When GeSb₂S₂Te₂ (I4̄m2) is calculated with PET-MAD-S 1.6 (machine-learned potential), the minimum optical phonon frequency ω_min at the Γ point (imaginary modes negative) is -163.6 cm⁻¹. We ran HSE03 on VSn3S7Se (P3m1) and found that its maximum spin magnetic moment on a single atom is 1.258 μ_B. We ran PBEsol on SnPtS₄ (P3̄m1) and found that its CBM effective mass is 0.41 m_e. We ran SevenNet-l3i5 (machine-learned potential) on ordered LiTa₀.₅Nb₀.₅O₃ (Pmm2) and found that its bulk modulus B is 117 GPa. When Hg₆STe₅ (P4̄m2) is calculated with PET-MAD-S 1.6 (machine-learned potential), the bulk modulus B is 41 GPa. We ran r²SCAN on w-aluminium nitride (+2.4% equibiaxial strain in (0001)) and found that its volume per atom is 10.8 Å^3/atom. When unstrained AlN (P63mc) is measured, the volume is 10.43 Å³/atom (diffraction). When 2H-tungsten(IV) sulfide (uniaxial [112̄0] strain of -1.5%) is calculated with r²SCAN+D3(BJ), the orientationally averaged effective hole mass (harmonic average) is 0.665 m_e, the total energy per atom referenced to zero strain is 3.200 meV per atom and the longitudinal stress in uniaxial tension (+) or compression (−) is -3.866 GPa. Measurements on WS2 (single layer, P63/mmc) find a hole mass of 0.4 m_e (monolayer, film, 110 K, ARPES). We ran PBEsol on MoRuSi (F4̄3m) (constrained to the MoCoSi lattice) and found that its ⟨dNN⟩ is 2.377 angstrom and its average of the 8 shortest interatomic distances from the Ru site is 2.377 angstrom. We ran PBE on B2 AlCo and found that its volume per atom is 11.6 Å^3/atom. We ran PET-OMAD-S (machine-learned potential) on orthorhombic zinc germanium dinitride (Pna2₁) (-3% equibiaxial strain in (001)) and found that its total energy per atom referenced to zero strain is 26.17 meV per atom and its mean in-plane stress σ∥ (positive = tensile) is -12.76 GPa. We ran PBE on ordered Zr₀.₅Ti₀.₅N (P6̄m2) and found that its magnetic moment is 0.14 Bohr magnetons per atom. We ran rev-vdW-DF2 on ordered GeS₀.₂₅Se₀.₅Te₀.₂₅ (Pm) (-2% equibiaxial strain in (001)) (remark: doubtful: the gap is so narrow that the bands may be inverted) and found that its CBM effective mass is 0.24 m_e.